Simulation summary

DFT (r2SCAN) gives Ruddlesden-Popper Ba3Zr2S7 (I4/mmm, tetragonal) a net magnetization of 0.0 Bohr magnetons per atom. r2SCAN+U gives Co7O2(AsO6)(AsO4) (Imma, orthorhombic) a largest atomic magnetic moment of 2.59 Bohr magnetons, a magnetization of 0.00 T and an energetic preference for ferromagnetism over the lowest-lying alternative ordering of -26 meV per magnetic atom. DFT (r2SCAN) gives CaCo5As3 (Cmcm) an incompressibility of 129 GPa. derived from VASP (r2SCAN) and from the RPA on formation and cohesion (on r2SCAN's orbitals) gives ZrNb3In2C2 (P3m1) a RPA formation energy minus that of the density functional of 0.001 eV per atom. the RPA on the volume (on r2SCAN's orbitals) predicts that AuGaSe2 (I-42d, tetragonal) has a RPA equilibrium volume of 24.16 A^3/atom. DFT (r2SCAN) predicts that Ca2As3 (P2/c, monoclinic) has an atomic volume of 24 A^3/atom. DFT (r2SCAN) predicts that a (110) slab of Fe2VSi (Fm-3m, cubic) has an E_vac − EF of 4.6 eV. r2SCAN+rVV10 predicts that the (121) surface of Cd5TeS4 (I-4) has an E_surf of 0.7 J/m². PBEsol+DMFT at 600 K with a fixed double counting, paramagnetic predicts that ScNiGa2 (Cmcm, orthorhombic) has a DMFT bandgap Eg in the PM phase of 0.0 eV, a DMFT mass enhancement 1/Z of 1.07, a γ per formula unit (DMFT) of 3.5 mJ/(mol K²), a maximum instantaneous local moment along a single axis (DMFT) of 1.00 Bohr magnetons and a maximum single-axis long-lived local moment of the paramagnetic phase from DMFT of 0.00 Bohr magnetons. DFT (r2SCAN) predicts that LiBeSb (P6_3mc, hexagonal) has a mass density of 4.50 g/cc, a formation energy with respect to competing phases of 15 meV per atom and a crystal binding energy relative to isolated atoms of 2.97 eV per atom. DFT (PBEsol) predicts that A15 trichromium silicide has an E_f of -0.4 eV per atom. Experiment gives Cr3Si (Pm-3n) a formation enthalpy of -30 kcal/mol (298 K). diffusion Monte Carlo on cohesion (with LDA's fixed nodes, against r2SCAN+rVV10) gives YTeBr (Pmmn) a change in cohesive energy on going from DFT to diffusion QMC of -0.01 eV per atom. r2SCAN+U+rVV10 predicts that chromium(V) fluoride (Pbcm, orthorhombic) has a shear modulus of 11 GPa and a Young's modulus of elasticity of 27 GPa. DFT (r2SCAN) predicts that Na2NbH6 (P-62m) has a largest atomic magnetic moment of 0.21 Bohr magnetons, a magnetization of 0.00 T, a Fermi-level spin polarization magnitude of 0.00 % and an energetic preference for ferromagnetism over the lowest-lying alternative ordering of -11 meV per magnetic atom. DFT (r2SCAN) predicts that h-LuFeO3 (P6_3cm, hexagonal) has an E_f of -2.8 eV per atom. r2SCAN+U gives Sr3RuO6 (R-3, rhombohedral) an atomic volume of 16 A^3/atom. DFT (r2SCAN) predicts that Sr2NiRh (R3m, rhombohedral) has a mass density of 4.55 g/cc, a formation energy with respect to competing phases of -34 meV per atom, a crystal binding energy relative to isolated atoms of 3.61 eV per atom and a DOS at the Fermi level of 1.09 per eV per atom. r2SCAN+U gives YMn2O5 (Pbam) an incompressibility of 175 GPa. DFT (r2SCAN) predicts that BaP3 (P2_1/c, monoclinic) has an incompressibility of 42 GPa. DFT (r2SCAN) gives ScRh3B2 (P6/mmm, hexagonal) an E_f of -0.7 eV per atom. DFT (r2SCAN) predicts that HoNiAl (P-62m, hexagonal) (remark: 4f moments left out) has a net magnetization of 0.0 Bohr magnetons per atom. r2SCAN+rVV10 gives CdAsP (Pna21) a mass density of 4.85 g/cc, a formation energy with respect to competing phases of 34 meV per atom and a crystal binding energy relative to isolated atoms of 2.77 eV per atom. r2SCAN+rVV10 predicts that Cd2SbAs2Cl (C2/c) has an atomic volume of 27 A^3/atom. DFT (r2SCAN) gives CaRu2Ga2B (P4/mmm, tetragonal) a mass density of 6.85 g/cc, a formation energy with respect to competing phases of -71 meV per atom, a crystal binding energy relative to isolated atoms of 4.96 eV per atom and a DOS at the Fermi level of 0.34 per eV per atom. an optimally tuned hybrid (PBE-based, with a spin-orbit correction) predicts that Li2Ta4O11 (R-3c, rhombohedral) has a calculated lowest direct band gap minus fundamental band gap from the optimally tuned hybrid of 0.24 eV. r2SCAN+rVV10 predicts that Ba2SrO3 (P-3m1, trigonal) has an atomic volume of 20 A^3/atom. r2SCAN+U gives Al2VO5 (Pnnm, orthorhombic) an atomic volume of 12 A^3/atom. G0W0 with the Bethe-Salpeter equation (from r2SCAN) predicts that C18H14O2N4 (C2/c, monoclinic) has a calculated Eg^opt (G0W0+BSE) of 3.73 eV, a lowest direct excitonic transition energy from G₀W₀ and the Bethe–Salpeter equation of 3.74 eV, a calculated Eb of the optical-gap exciton of 1.44 eV and an Eb (lowest singlet exciton, G0W0 QP levels) of 1.44 eV. DFT (r2SCAN) gives MnPdAs (Pnma, orthorhombic) a net magnetization of 1.3 Bohr magnetons per atom. DFT (r2SCAN) predicts that ZnBeO2 (I-42d, tetragonal) has an E_f of -2.3 eV per atom. evGW0 predicts that chalcopyrite magnesium silicon arsenide has a calculated Eg of 2.2 eV. In the lab, it shows an optical gap of 1.83 eV (at an unstated temperature). DFT (r2SCAN) predicts that Ruddlesden–Popper Sr3V2O7 (I4/mmm, tetragonal) has an atomic volume of 12 A^3/atom.